formula, symmetry, system, theory, result, observed
MgCdZnO3, Cm, +3% biaxial strain in the (001) plane, HSE06@PBE, computed electronic band gap 2.23 eV, -
orthorhombic ScNbB₄, "Pmmm, orthorhombic", -, MACE-MPA-0 (machine-learned potential), formation energy -0.87 eV atom⁻¹, -
tetragonal Pb₂HfTiO₆, "I4mm, tetragonal", -, PBEsol, computed electronic band gap 2.21 eV, -
rhombohedral Sc₃Al₂N₅, "R3̄m, rhombohedral", ε_biax = -4.5% in the (0001) plane, PBEsol, cell parameter a 2.921 Å; c-axis lattice parameter 37.77 Å; mass density 4.621 g cm⁻³; mean nearest-neighbour distance 2.082 Å; distance from scandium to the closest atom in its first coordination shell 2.153 Å; longest Sc bond length in the first coordination shell 2.155 Å, -
monoclinic W₂Mo₃, "C2/m, monoclinic", uniaxially strained by -1% along [001], EAM (force field), volume 15.8 A^3/atom, -
6H-silicon carbide, "P6₃mc, hexagonal", initialized in the P63mc phase, GFN1-xTB (tight binding), total-energy difference E − E_Pmma -565.4 meV per atom, -
trigonal MgZn₂Se₃, "P3m1, trigonal", -, PBEsol, elastic stiffness c13 36.48 GPa; elastic stiffness c33 106.5 GPa; elastic stiffness c44 17.51 GPa; VRH Poisson's ratio 0.330; polycrystalline P-wave velocity 4.380 km s⁻¹; polycrystalline transverse sound velocity 2.207 km s⁻¹, -
gamma′-trinickel aluminide, "Pm3̄m, cubic", -, revPBE, N(E) within ~0.2 eV of E_F 0.933 states/eV per atom; mean Fermi velocity ⟨v_F⟩ 2.315 10⁵ m/s; spin polarization near the Fermi level -31.74 %; maximum site-projected spin moment 0.208 Bohr magnetons, "ordered moment 0.075 μB (cubic Cu3Au type (L1_2), for Ni, magnetisation)"
VSnS4, P2/m, on the lattice of VSnSe4, HSE06, magnetic moment 0.00 μB/atom, -
post-perovskite sodium magnesium fluoride, -, initial space group Cmcm, r2SCAN, G_H 38.47 GPa; VRH Young's modulus 97.89 GPa; total-energy difference E − E_Pnma 28.15 meV per atom; VRH Poisson's ratio 0.272; polycrystalline P-wave velocity 6.221 km s⁻¹, "NaMgF3 (orthorhombic perovskite): shear modulus 46.7 GPa (298 K, isotropic average)"
monoclinic RbNaH₄N₂, "Pm, monoclinic", pressurized to 3 GPa, HSE06@PBE, computed E_g (direct) 3.233 eV, -
trigonal Ag₂AuCl₃, "P3̄m1, trigonal", -, PBE+D3, volume 21.1 A^3/atom, -
hexagonal In₂GaAlO₆, "P6̄m2, hexagonal", "uniaxial strain ∥ [0001]: +1.6%, transverse dimensions constant", PBE, energy difference ΔE with respect to the unstrained lattice 2.221 meV per atom; uniaxial stress σ (positive in tension) 4.204 GPa, -
cubic AlCu, "Pm3̄m, cubic", at the lattice parameters of TiCu, PBEsol, mean nearest-neighbour distance 2.629 Å; average of the 8 shortest interatomic distances from the Al site 2.629 Å, -
cubic GdMn₄P₁₂, "Im3̄, cubic", -, PBE+U, "computed lowest unoccupied minus highest occupied band energy on the Brillouin-zone sampling grid (can exceed the band gap, 0 if smaller than 0.1 eV) 0.00 eV", -
andalusite (Al₂SiO₅), -, -, rigid-ion Morse (force field), volume 10.5 A^3/atom, "volume 10.70 Å³/atom (298 K, diffraction)"
trigonal HgSbSe₂, "P3m1, trigonal", -, RPBE, computed electronic band gap 0.00 eV, -
monoclinic Mo₄S₃Se₃Te₂, "Pm, monoclinic", ε_biax = -3% in the (001) plane, PBE+D3(BJ), computed E_g (direct) 0.876 eV, -
cubic lead zirconate, "Pm3̄m, cubic", -, r2SCAN+SOC, directional harmonic mean hole mass ⟨1/m_h*⟩⁻¹ 0.467 m0, -
monoclinic HfWTi₂Si₄, "Pm, monoclinic", "+3% equibiaxial strain in (010), other strain components zero", SevenNet-l3i5 (machine-learned potential), energy difference ΔE with respect to the unstrained lattice 30.38 meV per atom; average in-plane stress (σ_xx + σ_yy)/2 (tensile > 0) 9.876 GPa, -
rhombohedral CdPbSTe, "R3m, rhombohedral", -, r2SCAN, computed electronic band gap 0.54 eV, -
VNiSi4, R-3m, on the lattice of TiNiSi4, PBE, N(E) within ~0.2 eV of E_F 0.547 states/eV per atom, -
tetragonal GeSn₃O₄, "P4mm, tetragonal", at the lattice parameters of CdSn₃O₄, rev-vdW-DF2, computed electronic band gap 0.93 eV, -
orthorhombic Ge₂Si, "Pmn2₁, orthorhombic", uniaxially strained by -4.5% along [001], LDA, longest Ge bond length in the first coordination shell 2.422 Å; average transverse strain 1.416 %, -